With DFT-PBE, we obtain for xenotime YPO4 (I41/amd) a V/N of 12.2 Å³ per atom. In experiments on it, the volume is 11.94 Å³/atom (diffraction).

With DFT (r2SCAN), we obtain for rhombohedral In1 Na1 Se2 (R3̄m, #166) (under an applied pressure of 4 GPa) a calculated lowest direct band-gap energy E_dir of 1.838 eV.